Bi2O2Se (I4/mmm, No. 139) | r²SCAN+D4 | mean atomic volume 18.4 Å^3/atom; vs observed: volume 18.49 Å³/atom (diffraction)
Si3Ge5 (P-43m, No. 215) | GFN1-xTB (tight binding) | mean atomic volume 23.4 Å^3/atom
Ag2Co2AlGaO6 (Pmm2, No. 25) | CHGNet 0.3.0 (machine-learned potential) (remark: not the ground state; doubtful: it relaxed to a cell whose proportions differ from the given one's by over 8%) | mean atomic volume 12.1 Å^3/atom
Sc2In2AlN5 (R3m, No. 160) | PET-OMat-S (machine-learned potential) | mean atomic volume 11.5 Å^3/atom
orthorhombic Ti3Sn | DFT-PBEsol | mean atomic volume 17.3 Å^3/atom
PbGeSi (Cm, No. 8) | DFT (LDA) | mean atomic volume 26.7 Å^3/atom
In4AlGa3P8 (P3m1) | GFN1-xTB (tight binding) | mean atomic volume 24.0 Å^3/atom
Sc3InAlN5 (Imm2, No. 44) | DFT-r2SCAN | mean atomic volume 11.1 Å^3/atom
Co2PtNi (Cmmm) | DFT-PBEsol | mean atomic volume 11.8 Å^3/atom
L12-ordered NiPd3 | DFT-PBEsol | mean atomic volume 13.6 Å^3/atom
Mg2CdZnS2O2 (Pm, No. 6) | SevenNet-0 (machine-learned potential) | mean atomic volume 17.8 Å^3/atom
SrTiO3 (P4mm, No. 99) | SevenNet-0 (machine-learned potential) | mean atomic volume 12.4 Å^3/atom; vs observed: SrTiO3 (Pm-3m): volume 11.85 Å³/atom (diffraction)
Al5P2As3 (Cm, No. 8) | DFT-PBEsol | mean atomic volume 21.9 Å^3/atom
Nb2VB3 (I4/mmm) | PET-OMat-S (machine-learned potential) | mean atomic volume 11.6 Å^3/atom
Be2ZnCdO4 (Pm) | DFT-PBEsol | mean atomic volume 9.8 Å^3/atom
Ge2Sc2Se2Te3 (Cm, No. 8) | PET-MAD-S 1.6 (machine-learned potential) | mean atomic volume 27.2 Å^3/atom
ScAl2Ga3As6 (P31m, No. 157) | DFT-PBE | mean atomic volume 24.6 Å^3/atom
Sn2GeSiO8 (Cmm2, No. 35) | RPBE | mean atomic volume 11.1 Å^3/atom
RuWO5 (Pm, No. 6) | PET-OMat-S (machine-learned potential) | mean atomic volume 13.4 Å^3/atom
InAl2N3 (Cm, No. 8) | PBE+D3 | mean atomic volume 12.1 Å^3/atom
Sc2AlN3 (I4/mmm, No. 139) | PBE+rVV10L | mean atomic volume 10.6 Å^3/atom
W3Au (Fm-3m, No. 225) | RPBE | mean atomic volume 16.8 Å^3/atom
Ti3Nb2C2N3 (Imm2, No. 44) | DFT-PBEsol | mean atomic volume 10.0 Å^3/atom
RuNiGe2 (Pmn21, No. 31) | DFT-PBEsol | mean atomic volume 13.9 Å^3/atom
MoTe4Br (P-1, No. 2) | r²SCAN+D3(BJ) | mean atomic volume 30.4 Å^3/atom
iridarsenite (IrAs2) | DFT-PBEsol | mean atomic volume 17.4 Å^3/atom; vs observed: volume 17.34 Å³/atom (diffraction)
CdI2-type TiTe2 | r²SCAN+D3(BJ) | mean atomic volume 27.0 Å^3/atom; vs observed: volume 26.76 Å³/atom (diffraction)
B20 RuSi | MACE-MPA-0 (machine-learned potential) | mean atomic volume 13.2 Å^3/atom
YAgF4 (R-3m) | SevenNet-l3i5 (machine-learned potential) | mean atomic volume 15.5 Å^3/atom
Mg2CdZnO4 (Pm, No. 6) | DFT-PBEsol | mean atomic volume 12.9 Å^3/atom
InAlNSb (P3m1, No. 156) | MACE-MPA-0 (machine-learned potential) | mean atomic volume 22.3 Å^3/atom
Sn2Si2Ge3C (Fmm2, No. 42) | DFT-PBE | mean atomic volume 21.8 Å^3/atom